Calculations on BaCrSi3O9 (P-6c2) with PBE+U yield a lattice parameter a of 6.679 Å and a lattice constant c of 9.791 Å.
Calculations on InGaO3 (Cm) (-3.6% uniaxial strain along [010], other dimensions held) with PBE yield a hole effective mass m$_h$* harmonically averaged over directions of 3.776 mₑ, an E(ε) − E(0) of 12.34 meV atom⁻¹ and a uniaxial normal stress (compression negative) of -8.938 GPa.
With GFN1-xTB (tight binding), we obtain for monoclinic Ni$_4$GeSi$_3$ (No. 6) (+1% (001) biaxial strain) (remark: doubtful: it relaxed to a cell whose proportions differ from the given one's by over 8%) a volume per atom of 13.9 Å3/atom.
Calculations on monoclinic bismuth gallium oxide (BiGaO$_3$) (No. 12) with PBE yield a mean Bi-site bond distance (CN = 6) of 2.462 Å.
With r2SCAN, we obtain for FeSe (Cmme) a DOS within ~0.4 eV of E$_F$ of 0.381 states/eV per atom and a maximum local spin moment of 2.673 μB.
With PBE, we obtain for MnP-type nickel germanide (+1% (001) biaxial strain) a volume per atom of 13.9 Å3/atom. As measured, unstrained NiGe (Pnma) has a volume of 13.40 Å³/atom (diffraction).
Calculations on tetragonal strontium zirconium lead oxide (Sr$_3$Zr$_2$PbO$_9$) (No. 123) with SevenNet-l3i5 (machine-learned potential) yield a volume per atom of 15.1 Å3/atom.
Calculations on B5N2P3 (Imm2) with GFN1-xTB (tight binding) yield a computed minimum direct energy gap of 2.264 eV.
Calculations on hexagonal gallium(III) nitride (+2.4% (11$\bar{2}$0) biaxial strain) with PBE (remark: doubtful) yield an average high-frequency dielectric constant of 6.347 and an orientationally averaged refractive index in the long-wavelength limit of 2.519. Experiment gives unstrained GaN (wurtzite, P63mc) an electronic permittivity of 5.4 and a refractive index of 2.4 (at 555 nm, 300 K).
With r²SCAN+rVV10, we obtain for monoclinic CuC$_5$N$_3$H$_4$S (No. 4) (P = 2 GPa) a volume per atom of 10.3 Å3/atom. Measurements on CuC5N3H4S (P21) at ambient pressure find a volume of 12.08 Å³/atom (293 K, diffraction).
With HSE06@PBE, we obtain for rock-salt cesium fluoride a computed band-gap energy of 7.53 eV. Experiment gives CsF (Fm-3m) a band gap of 9.8 eV (single crystal, direct).
With PBE+D3(BJ), we obtain for hexagonal WPI (No. 187) a DOS within ~0.2 eV of E$_F$ of 0.550 states/eV per atom.
Calculations on rhombohedral lithium tantalum niobium oxide (Li$_2$TaNbO$_6$) (No. 146) with r2SCAN yield a hole effective mass m$_h$* harmonically averaged over directions of 1.942 mₑ.
With PBE, we obtain for orthorhombic Zr$_4$SiC (No. 74) a volume per atom of 20.2 Å3/atom.
With vdW-DF-C09, we obtain for cubic barium platinum phosphide (BaPtP) (No. 198) (ε_[111] = -1.5%, uniaxial) a DOS within ~0.4 eV of E$_F$ of 0.398 states/eV per atom.
With LDA, we obtain for monoclinic Mg$_2$HgS$_2$Se (No. 8) (at the lattice parameters of Cd$_2$HgS$_2$Se) (remark: without LO-TO splitting) a top zone-centre optical mode of 325 cm⁻¹.
With r2SCAN, we obtain for γ-titanium monohydride (No. 131) (+2.4% (001) biaxial strain) a strain perpendicular to the (001) plane of -2.213 %.
With RPBE, we obtain for monoclinic Fe$_2$BSb (No. 4) a magnetic moment per atom of 0.92 μ_B/atom.
Calculations on monoclinic Sn$_2$GeSiO$_8$ (No. 6) (+1.5% (001) biaxial strain) with PBEsol yield a volume per atom of 10.5 Å3/atom.
Calculations on CoAg (Pm-3m) with PBEsol yield a volume per atom of 13.8 Å3/atom.
Calculations on monoclinic lithium niobium sulfide (LiNbS$_3$) (No. 12) with HSE06@PBE yield a computed band-gap energy of 1.31 eV.
With r2SCAN, we obtain for hexagonal strontium manganese sulfide (SrMnS$_3$) (No. 186) (remark: doubtful) a DOS within ~0.2 eV of E$_F$ of 0.071 states/eV per atom and an electron spin polarization in an energy window around E$_F$ of -5.36 %.
Calculations on nevskite (bismuth monoselenide) (-1% (0001) biaxial strain) with GFN1-xTB (tight binding) yield a volume per atom of 26.5 Å3/atom. When unstrained BiSe (Fm-3m) is measured, the volume is 26.87 Å³/atom (diffraction).
With r2SCAN, we obtain for tetragonal calcium lanthanum tantalum oxide (Ca$_2$LaTaO$_6$) (No. 87) a computed minimum direct energy gap of 4.068 eV.